DFT results

crystal	space group	system	experiment	method	remark	result
ε-indium monoselenide	-	substitutional Bi impurity at the Se site (site 1 of 2), 1 in every 16 substituted	undoped InSe (P-6m2): band gap 1.31 eV (4 K, near-band-edge photoluminescence peak)	r2SCAN+D4	-	computed largest energy gap near the Fermi level 0.542 eV; computed HOMO-LUMO energy gap ΔEHL 0.000 eV
Cs2ZrCl6	Fm-3m	neutral Cs vacancy, 36-atom cell	Cs2ZrCl6 (Fm-3m): optical gap 4.77 eV (nanostructure, UV-visible absorption onset)	DD-PBE0	doubtful: the k-mesh, or the interpolation on it, may be too coarse	computed largest energy gap near the Fermi level 4.931 eV
chalcopyrite ZnGeAs2	I-42d	In substituting for Ge, 1 in 10	undoped ZnGeAs2 (chalcopyrite, I-42d): band gap 1.15 eV (at Γ)	r2SCAN+D3(BJ)	-	computed largest energy gap near the Fermi level 0.669 eV; computed HOMO-LUMO energy gap ΔEHL 0.000 eV
copper zinc silicon sulfide (Cu2ZnSiS4)	Pmn21	substitutional Ge impurity at the Zn site, 1 in every 4 substituted	undoped Cu2ZnSiS4 (orthorhombic, wurtzite-derived, Pmn21): band gap 3.04 eV	DD-RSH-CAM	-	computed largest energy gap near the Fermi level 2.871 eV; computed HOMO-LUMO energy gap ΔEHL 2.871 eV
CuSO3	C2/m	neutral Cu-site vacancy, supercell size: 30 atoms	-	rVV10	-	computed largest energy gap near the Fermi level 2.670 eV; computed HOMO-LUMO energy gap ΔEHL 0.000 eV
Cs2SrMgBr6	Fm-3m	substitutional La impurity at the Sr site, doped with 14.3% lanthanum	-	DFT-PBEsol	doubtful: the moment doesn't fit the electron count, so bands are partly filled on this k-mesh	computed largest energy gap near the Fermi level 4.045 eV; computed HOMO-LUMO energy gap ΔEHL 0.000 eV
BeSnPAs	I212121	Ga substituting for Sn, 1 in 8	-	hybrid DFT (HSE06)	-	computed largest energy gap near the Fermi level 1.353 eV; computed HOMO-LUMO energy gap ΔEHL 0.000 eV
Ga6P3As2Sb	Pmm2	neutral Ga-site vacancy (site 3 of 6), supercell size: 24 atoms	-	DSH	doubtful: the moment doesn't fit the electron count, so bands are partly filled on this k-mesh	computed largest energy gap near the Fermi level 0.569 eV; computed HOMO-LUMO energy gap ΔEHL 0.000 eV; total spin magnetic moment of the cell 0.750 Bohr magnetons; maximum spin magnetic moment on a single atom 0.133 Bohr magnetons
CdHg2STe2	C2	neutral Cd-site vacancy, supercell size: 24 atoms	-	hybrid DFT (HSE06)	-	computed largest energy gap near the Fermi level 1.615 eV; computed HOMO-LUMO energy gap ΔEHL 0.000 eV
La3MnGaS7	P63	substitutional Se impurity at the S site (site 1 of 3), 1 in every 14 substituted	-	hybrid DFT (HSE06)	not the ground state	computed largest energy gap near the Fermi level 2.700 eV; computed HOMO-LUMO energy gap ΔEHL 2.700 eV; total spin magnetic moment of the cell 10 Bohr magnetons; maximum spin magnetic moment on a single atom 4.507 Bohr magnetons
SrCaMgPAs	Cmc21	neutral Ca vacancy, 60-atom cell	-	hybrid DFT (HSE06)	-	computed largest energy gap near the Fermi level 1.716 eV
Na3LuCl6	R-3	-	-	r2SCAN50	-	computed largest energy gap near the Fermi level 9.796 eV; computed HOMO-LUMO energy gap ΔEHL 9.796 eV
CsMg2Cd2As3	Pmmm	substitutional Ga impurity at the Cd site, 1 in every 8 substituted	-	DFT (r2SCAN)	-	computed largest energy gap near the Fermi level 0.533 eV; computed HOMO-LUMO energy gap ΔEHL 0.000 eV
cesium sodium yttrium chloride (Cs2NaYCl6)	Fm-3m	substitutional Se impurity at the Cl site, 1 in every 24 substituted	-	HSE06+SOC	doubtful: a hybrid seldom loses a moment, so this one has probably kept a false state from its start	computed largest energy gap near the Fermi level 3.441 eV; computed HOMO-LUMO energy gap ΔEHL 1.916 eV; total spin magnetic moment of the cell 0.085 Bohr magnetons; maximum spin magnetic moment on a single atom 0.045 Bohr magnetons
α-niobium dioxide	I41/a	neutral O-site vacancy (site 4 of 4), supercell size: 48 atoms	undoped NbO2 (I41/a): band gap 0.88 eV	DFT (r2SCAN)	-	computed largest energy gap near the Fermi level 0.506 eV; computed HOMO-LUMO energy gap ΔEHL 0.506 eV
In5GaN6	R3	-	-	hybrid DFT (HSE06)	-	computed largest energy gap near the Fermi level 0.990 eV; computed HOMO-LUMO energy gap ΔEHL 0.990 eV
MgCdZn6S8	P-42m	neutral S-site vacancy (next to 1 Cd and 3 Zn), supercell size: 32 atoms	-	DFT (r2SCAN)	-	computed largest energy gap near the Fermi level 1.811 eV; computed HOMO-LUMO energy gap ΔEHL 1.811 eV
CdZn5S6	Cm	neutral S vacancy (site 2 of 6), 24-atom cell	-	vdW-DF-C09	-	computed largest energy gap near the Fermi level 1.885 eV; computed HOMO-LUMO energy gap ΔEHL 1.885 eV
lithium yttrium tungstate (LiYW2O8)	P2/c	substitutional Hg impurity at the Li site, 1 in every 4 substituted	-	hybrid DFT (HSE06)	-	computed largest energy gap near the Fermi level 3.458 eV; computed HOMO-LUMO energy gap ΔEHL 0.782 eV; total spin magnetic moment of the cell 1 Bohr magnetons; maximum spin magnetic moment on a single atom 0.232 Bohr magnetons
BiRhF6	R-3	substitutional Hf impurity at the Bi site, 1 in every 4 substituted	-	HISS	-	computed largest energy gap near the Fermi level 3.074 eV; computed HOMO-LUMO energy gap ΔEHL 0.000 eV; total spin magnetic moment of the cell 1 Bohr magnetons; maximum spin magnetic moment on a single atom 0.274 Bohr magnetons
LiLuPdGe	F-43m	substitutional Ca impurity at the Lu site, 1 in every 8 substituted	-	optB88-vdW	-	computed largest energy gap near the Fermi level 0.362 eV; computed HOMO-LUMO energy gap ΔEHL 0.000 eV
monoclinic yttrium niobate	-	substitutional Ag impurity at the Nb site, 1 in every 4 substituted	undoped YNbO4 (monoclinic fergusonite, C2/c): band gap 4.55 eV (powder, UV-vis diffuse reflectance)	hybrid DFT (HSE06)	-	computed largest energy gap near the Fermi level 2.576 eV; computed HOMO-LUMO energy gap ΔEHL 2.219 eV
InGa2Al2N5	Imm2	neutral Ga-site vacancy, supercell size: 30 atoms	-	HISS	-	computed largest energy gap near the Fermi level 1.295 eV; computed HOMO-LUMO energy gap ΔEHL 1.295 eV; total spin magnetic moment of the cell 3 Bohr magnetons; maximum spin magnetic moment on a single atom 0.678 Bohr magnetons
magnesium orthosilicate (Mg2SiO4)	Cmc21	-	Mg2SiO4 (forsterite, Pnma): band gap 8.7 eV (300 K, normal-incidence specular reflectance)	SCAN	-	computed largest energy gap near the Fermi level 5.643 eV; computed HOMO-LUMO energy gap ΔEHL 5.643 eV
Ga5Al2PAs6	I-4m2	neutral P-on-As antisite (site 2 of 3), 28-atom cell	-	PBE0	-	computed largest energy gap near the Fermi level 2.383 eV; computed HOMO-LUMO energy gap ΔEHL 2.383 eV
hexagonal diamond Si	P63/mmc	Nb substituting for Si, 1 in 36	undoped Si (4-layer polytype, P63/mmc): band gap 1.2 eV (optical transmission)	r2SCAN0	-	computed largest energy gap near the Fermi level 0.743 eV; computed HOMO-LUMO energy gap ΔEHL 0.000 eV; total spin magnetic moment of the cell 1 Bohr magnetons; maximum spin magnetic moment on a single atom 0.671 Bohr magnetons
1T-titanium(IV) sulfide	P-3m1	-	band gap 0.2 eV (approximate, degenerate semiconductor)	B1WC	-	computed largest energy gap near the Fermi level 0.629 eV; computed HOMO-LUMO energy gap ΔEHL 0.629 eV
nickel metavanadate (NiV2O6)	Amm2	substitutional W impurity at the vanadium site (7-fold site), 1 in every 8 substituted	-	CAM-B3LYP	doubtful	computed largest energy gap near the Fermi level 4.593 eV; computed HOMO-LUMO energy gap ΔEHL 4.593 eV; total spin magnetic moment of the cell 7 Bohr magnetons; maximum spin magnetic moment on a single atom 1.718 Bohr magnetons
rubidium tetracyanoborate (RbBC4N4)	I41/a	neutral C-on-B antisite defect, supercell size: 40 atoms	-	hybrid DFT (HSE06)	-	computed largest energy gap near the Fermi level 5.482 eV; computed HOMO-LUMO energy gap ΔEHL 1.416 eV; total spin magnetic moment of the cell 1 Bohr magnetons; maximum spin magnetic moment on a single atom 0.072 Bohr magnetons
Al2PAs	Pmm2	substitutional Sb impurity at the As site (site 3 of 3), 1 in every 6 substituted	-	hybrid DFT (HSE06)	-	computed largest energy gap near the Fermi level 1.817 eV; computed HOMO-LUMO energy gap ΔEHL 1.817 eV
In5PAs2Sb2	Imm2	substitutional Al impurity at the In site (next to 2 P and 2 Sb), doped with 10% aluminum	-	HSE12	-	computed largest energy gap near the Fermi level 0.771 eV; computed HOMO-LUMO energy gap ΔEHL 0.771 eV
Al5NP4	I-4	neutral N-on-P antisite defect, supercell size: 30 atoms	-	M05-2X	-	computed largest energy gap near the Fermi level 4.299 eV; computed HOMO-LUMO energy gap ΔEHL 4.299 eV